DFT results

hcp Pd by PET-OMAD-S (machine-learned potential) → atomic volume 14.6 Å^3/atom [experiment: Pd (Fm-3m): volume 14.71 Å³/atom (diffraction)]
ordered In0.875Al0.125N (Pm), -1% biaxial strain parallel to (001) by PET-OMAD-S (machine-learned potential) → atomic volume 14.6 Å^3/atom